{"compound": "ordered GaP0.5Sb0.5", "space_group": "P-4m2, tetragonal", "system": "+1.5% equibiaxial strain in (001)", "method": "PBEsol", "minimum optical phonon frequency ω_min at the Γ point (imaginary modes negative) [1/cm]": 65.18}
{"compound": "TaSiC2", "space_group": "P63mc", "method": "PBE", "cell volume per atom [Å³ per atom]": 12.5}
{"compound": "PtRuNi2Si4", "space_group": "Pm, monoclinic", "method": "revPBE", "heat of formation [eV/atom]": -0.53}
{"compound": "Na3Sb", "space_group": "Pmm2", "method": "PBE+D3", "calculated energy band gap [eV]": 0.00, "lab value": "Na3Sb (α, P63/mmc): band gap = 1.1 eV"}
{"compound": "AlCu", "space_group": "R-3m, rhombohedral", "method": "PBEsol", "a [Å]": 2.749, "unit-cell edge length c [Å]": 12.21, "calculated density [g/cm³]": 5.641, "⟨d_NN⟩ [Å]": 2.581, "lab value": "AlCu (η, C2/m): density = 5.31 g/cm³"}
{"compound": "Sr2ZrNbO6", "space_group": "P4/mmm, tetragonal", "method": "PBEsol", "a [Å]": 4.076, "unit-cell edge length c [Å]": 8.156, "calculated density [g/cm³]": 5.580, "⟨d_NN⟩ [Å]": 2.191}
{"compound": "ordered Y3Sc0.5In0.5N4", "space_group": "C2/m, monoclinic", "system": "under uniaxial strain of +2.25% in the [001] direction", "method": "r2SCAN+rVV10", "hole effective mass (harmonic mean over directions) [m_0]": 0.526}
{"compound": "barium disulfide", "space_group": "Cmmm, orthorhombic", "method": "PBE+D3", "calculated energy band gap [eV]": 0.96, "lab value": "BaS2 (C2/c): band gap = 2.72 eV (nanostructure, diffuse reflectance)"}
{"compound": "CuAu-type NaBi", "method": "PBE", "minimum optical phonon frequency ω_min at the Γ point (imaginary modes negative) [1/cm]": 109.2}
{"compound": "perovskite barium stannate", "method": "rigid-ion Morse (force field)", "structural energy difference relative to the Imma form [meV/atom]": 0.00}
{"compound": "CdZn5STe5", "space_group": "P3m1, trigonal", "method": "r2SCAN", "electron effective mass m* [m_0]": 0.17}
{"compound": "LiVSe2", "space_group": "R-3m, rhombohedral", "method": "r2SCAN", "total DOS at the Fermi energy [states/eV per atom]": 0.186, "Fermi velocity averaged over the Fermi surface [10⁵ m/s]": 0.930, "spin polarization ratio near the Fermi energy [%]": 100, "largest single-site spin moment (m_max) [Bohr magnetons]": 1.827}
{"compound": "zinc-blende CdS", "space_group": "F-43m", "system": "+1.5% biaxial strain in the (110) plane, other dimensions held", "method": "Stillinger-Weber (force field)", "strain energy [meV/atom]": 5.159, "⟨σ_∥⟩ (tension positive) [GPa]": 2.162}
{"compound": "MnMgSe2", "space_group": "R3m, rhombohedral", "method": "HSE06", "remark": "not the ground state", "calculated energy band gap [eV]": 2.20}
{"compound": "B13C2", "space_group": "R-3m, rhombohedral", "method": "r2SCAN", "cell volume per atom [Å³ per atom]": 7.4}
{"compound": "SnHfO4", "space_group": "Cmmm, orthorhombic", "method": "rVV10", "calculated smallest direct gap [eV]": 2.017}
{"compound": "Na2LiS3", "space_group": "Amm2, orthorhombic", "method": "PBEsol", "heat of formation [eV/atom]": -0.87}
{"compound": "Ga4N3P", "space_group": "P-43m, cubic", "method": "PBEsol", "B_0 [GPa]": 147}
{"compound": "HfWTi2O8", "space_group": "Cm, monoclinic", "system": "under uniaxial strain of +3% in the [010] direction", "method": "MACE-MPA-0 (machine-learned potential)", "strain energy [meV/atom]": 6.336, "uniaxial stress (tension positive) [GPa]": 4.942}
{"compound": "WTa3N4", "space_group": "P-3m1, trigonal", "method": "PET-OMAD-S (machine-learned potential)", "heat of formation [eV/atom]": -1.05}
{"compound": "Ag3NbS4", "space_group": "P-43m, cubic", "method": "PBE", "elastic stiffness constant C44 [GPa]": 7.68, "Poisson's ratio from the Hill-averaged bulk and shear moduli": 0.277, "v_L (polycrystal) [km/s]": 3.089, "transverse wave speed c_T in a polycrystalline solid [km/s]": 1.716, "Debye temperature from elastic constants [K]": 186.0}
{"compound": "MgZnO2", "space_group": "P3m1", "system": "-0.75% biaxial strain in the (11-20) plane", "method": "PBE", "cell volume per atom [Å³ per atom]": 12.2}
{"compound": "LaZrBr2", "space_group": "R3m", "system": "-0.5% biaxial strain in the (0001) plane", "method": "PBE+D3(BJ)", "Fermi velocity averaged over the Fermi surface [10⁵ m/s]": 1.018, "strain energy [meV/atom]": 0.294, "⟨σ_∥⟩ (tension positive) [GPa]": -0.374}
{"compound": "ordered Sn0.1Ge0.1Si0.8", "space_group": "R3m, rhombohedral", "system": "+1.5% equibiaxial strain in (0001), other strain components zero", "method": "PET-OMAD-S (machine-learned potential)", "strain energy [meV/atom]": 5.611, "⟨σ_∥⟩ (tension positive) [GPa]": 2.684}